{"formula": "NaCl-type caesium iodide(001)", "case": "11.7-Å-thick slab", "measured": "bulk CsI (Pm-3m): band gap 6.2 eV", "xc": "HSE06+D3(BJ)", "calculated Eg (direct) [eV]": 4.820}
{"formula": "SnBeP2(110)", "sg": "#122", "case": "9.5-Å-thick slab", "xc": "HSE06@PBE", "calculated Eg (direct) [eV]": 1.370}
{"formula": "ScLiS2(11-20)", "sg": "#166", "case": "3.7-Å-thick slab", "xc": "optB88-vdW", "calculated Eg (direct) [eV]": 2.888}
{"formula": "zirconium(IV) oxide", "case": "slab cut parallel to the (100) plane, thickness ~9 Å, Hf replacing the outermost Zr atoms", "xc": "HSE06", "calculated Eg (direct) [eV]": 4.680}
{"formula": "R-diniobium pentoxide(100)", "case": "19.3-Å-thick slab", "measured": "bulk Nb2O5 (orthorhombic, Pbam): band gap 3.5 eV", "xc": "HSE06@PBE", "calculated Eg (direct) [eV]": 3.956}
{"formula": "PbSe", "sg": "Cmcm", "case": "sheet, 4 layers", "measured": "bulk PbSe (rocksalt, Fm-3m): smallest direct gap 0.29 eV (300 K, direct)", "xc": "LDA", "calculated Eg (direct) [eV]": 0.819}
{"formula": "tetragonal YOCl", "sg": "P4/nmm", "case": "(100) surface, 9.8 Å film", "xc": "PBEsol", "calculated Eg (direct) [eV]": 4.751}
{"formula": "δ-GaSe", "sg": "P63mc", "case": "sheet, 1 layer", "measured": "GaSe (P63mc): band gap 3.5 eV (film, 1 layer, 77 K, scanning tunnelling spectroscopy)", "xc": "revPBE+D3(BJ)", "calculated Eg (direct) [eV]": 2.223}